{"compound": "K2Mo3O10", "space_group": "C2/c", "method": "r²SCAN", "volume per atom [Å3/atom]": 16, "experiment": "volume 16.02 Å³/atom (diffraction)"}
{"compound": "SrSn2As2", "space_group": "R-3m", "method": "PBE", "total magnetic moment per atom [μ_B/atom]": 0.0}
{"compound": "Cl4 Li1 Rb1 Zn1", "space_group": "I4̄", "method": "r²SCANh", "ΔE_f [eV per atom]": -1.9}
{"compound": "Eu1 F7 Sn1", "space_group": "P2₁", "method": "r²SCAN", "max. atomic moment [μB]": 5.86, "J_s [T]": 0.50, "energy advantage of parallel spin alignment over the best alternative arrangement [meV per magnetic atom]": 0.0}
{"compound": "B2 Fe1 Ta2", "space_group": "P4/mbm", "method": "PBE", "volume per atom [Å3/atom]": 11}
{"compound": "La2Co2O5", "space_group": "Pnma", "method": "r²SCAN+U", "maximum altermagnetic spin splitting [eV]": 0.12, "mean altermagnetic band splitting [eV]": 0.020, "energy gain of the most stable altermagnetic configuration over the lowest non-altermagnetic one [meV per magnetic atom]": 6.3}
{"compound": "Na2NiPdO4", "space_group": "P2/m", "method": "r²SCAN+U", "D_calc [g/cm^3]": 5.39, "energy above the convex hull of competing phases [meV per atom]": -12}
{"compound": "BaAg2O4", "space_group": "P42/mmc", "method": "r²SCAN+rVV10", "bulk modulus [GPa]": 54}
{"compound": "GdRuSi", "space_group": "P4/nmm", "method": "r²SCAN", "ΔE_f [eV per atom]": -0.9}
{"compound": "Be1 F6 Pd1", "space_group": "P1", "method": "r²SCAN+rVV10", "elastic shear modulus [GPa]": 29.3, "elastic modulus [GPa]": 71.1}
{"compound": "O4 Si1 V2", "space_group": "Fd3̄m", "method": "PBE", "ΔE_f [eV per atom]": -2.2}
{"compound": "barium difluoride", "space_group": "P6₃/mmc", "method": "HSE06", "calculated direct gap E_g^dir [eV]": 8.12, "experiment": "BaF2 (Fm-3m): smallest direct gap 11.0 eV (far-UV reflectance)"}